Compound & Space group & Case & Method & Result & lab value \\
\hline
NaGaTeSe & Cc & - & HSE06 & calculated band gap 2.54 eV & - \\
orthorhombic Li1 Mg1 O4 V1 & Imma & - & HSE06 & calculated minimum direct band gap 4.91 eV & Li1 Mg1 O4 V1 (Cmcm): band gap = 3.43 eV (powder, UV-Vis diffuse reflectance) \\
trigonal Mo2 S2 Se4 W1 & P3m1 & - & HSE06 & calculated minimum direct band gap 0.94 eV & - \\
orthorhombic thorium digermanide & Cmmm & - & phonons alone in PBEsol, at 300 K & electron mean free path λ (300 K) 6.9 nm & - \\
tetragonal hafnium molybdate & I$\bar{4}$m2 & - & r2SCAN & electronic contribution to the dielectric constant 4.04; frequency of the lowest Γ-point optical mode 51 cm-1; max. Gamma-point phonon frequency (incl. LO/TO splitting) 991 cm-1 & - \\
ferroelectric LN & R3c & - & r2SCAN & static dielectric constant ε$_0$ 34.4 & static permittivity = 28 (single crystal, along polar axis) \\
tetragonal Ag2 K1 P4 & I4/mmm & - & r2SCAN & net spin moment 0.00 μB/atom & - \\
Tm3CuGeS7 & P63 & no spin & r2SCAN & average volume per atom 19.8 Å3/atom & - \\
orthorhombic B1 N2 Na3 & Immm & - & HSE06 & calculated band gap 2.27 eV & - \\
CaLa2GeCl4 & R-3m & - & r2SCAN+rVV10 & formation energy -2.29 eV per atom & - \\
orthorhombic Cr1 O3 Tl1 & Pnma & - & r2SCAN+U & calculated minimum direct band gap 0.74 eV & - \\
CsV2SbO8 & P21/c & - & r2SCAN & net spin moment 0.00 μB/atom & - \\
orthorhombic P3 Zr1 & Pnma & - & r2SCAN & calculated band gap 0.00 eV & - \\
rhombohedral Li4 Mo1 Pd1 Si2 & R3m & - & r2SCAN & net spin moment 0.00 μB/atom & - \\
hexagonal Ac1 Se2 Tl1 & P6$_3$/mmc & - & r2SCAN, of the electrons alone & refractive index 2.526; birefringence 0.045 & - \\
orthorhombic Ba2 O6 Sn1 Ti1 & Amm2 & wavelength: 800 & crystal optics for second-harmonic generation (r2SCAN's bands, shifted to HSE06's gap) & birefringence at 800 nm 0.052; shortest phase-matched second-harmonic wavelength 527 nm & - \\
orthorhombic Hf1 Ir1 Zr1 & Fmmm & - & r2SCAN+rVV10 & mean absorption cross section per unit volume of a small sphere in water at wavelengths from 700 to 1350 nm 5.1 μm² per μm³; mean absorption cross section per unit volume of a small sphere in water at wavelengths from 400 to 700 nm 14.3 μm² per μm³ & - \\
tetragonal rhodium monohydride & P4$_2$/mmc & - & PBEsol & mass per unit volume 10.03 g cm⁻³; N(E$_F$) 1.05 per eV per atom & - \\
hexagonal Al1 Nb1 Ti1 & P6$_3$/mmc & - & phonons alone in r2SCAN, at 300 K & electron MFP at room temperature from r²SCAN 8.2 nm & - \\
rhombohedral H3 I1 S1 & R3m & - & r2SCAN+D4 & formation energy -0.14 eV per atom & - \\
K2NiAs2 & Cmcm & - & r2SCAN & electronic contribution to the dielectric constant 8.24 & - \\
BaTl3 & P63/mmc & - & linear response in PBEsol & electron-phonon interaction constant λ 0.80 & - \\
cubic Ba1 K1 P1 & F$\bar{4}$3m & - & HSE06 & calculated band gap 1.80 eV & - \\
tetragonal Cl1 Cs2 N3 & I4/mmm & gap: HSE06 & the Bethe-Salpeter equation (on r2SCAN's bands, from HSE06's gap) & first bright exciton energy (based on the HSE06 gap) 4.72 eV & - \\